We ran PET-OMat-S (machine-learned potential) on RuSi2 [#225] (remark: doubtful: the cell is unstable against strain in DFT) and found that its bulk modulus K is 168 GPa. When rock-salt vanadium nitride [#225] is calculated with r²SCAN (remark: without LO-TO splitting), the highest Γ-point phonon frequency is 379 cm-1. When Mo3NbN4 [#12] is calculated with GGA-PBEsol, the mean density of states in a window of roughly ±0.2 eV centred on E_F is 0.477 states/eV per atom. We ran GGA-PBEsol on Ag7NaO4 [#166] and found that its volume per atom is 17.5 A^3/atom. We ran MACE-MPA-0 (machine-learned potential) on Ga5Al2P2As5 [R3m] and found that its bulk modulus K is 76 GPa. When Sn2Rb2H5Br [#123] (at 2 GPa) is calculated with optB86b-vdW, the computed band gap is 0.00 eV. When ZrAl2SrO6 [#155] (at 12 GPa) is calculated with GGA-PBEsol, the lattice constant a is 5.176 Å, the c-axis lattice parameter is 12.45 Å, the mass density is 5.673 g cm⁻³ and the nearest-neighbor distance averaged over all atoms is 1.923 Å. We ran GGA-PBEsol on cubic perovskite strontium cobaltite and found that its formation energy from the elements is -1.83 eV atom⁻¹. When zincblende magnesium sulfide is calculated with PBE+D3(BJ), the Poisson's ratio (Hill) is 0.361, the polycrystalline longitudinal sound velocity is 6.363 km s⁻¹, the transverse wave speed c_T in a polycrystalline solid is 2.968 km s⁻¹ and the Debye temperature from elastic constants is 353.9 K. We ran r²SCAN on ScIn2GaO6 [R3] and found that its computed smallest direct gap is 2.947 eV. When NiCoHf2Si2 [#160] (+1% uniaxial strain along [0001], other dimensions held) is calculated with revTPSS, the mean density of states in a window of roughly ±0.2 eV centred on E_F is 1.039 states/eV per atom, the spin polarization near the Fermi level is -36.47 % and the largest single-site spin moment (m_max) is 0.474 μ_B. When calcite-type nickel carbonate (+4.5% shear strain between [11-20] and [1-100]) is calculated with mBJ, the largest single-site spin moment (m_max) is 1.813 μ_B. When NiCO3 (R-3c) is measured, the ordered moment is 1.9 μB (for Ni, at 4.5 K, by neutron diffraction, on a powder).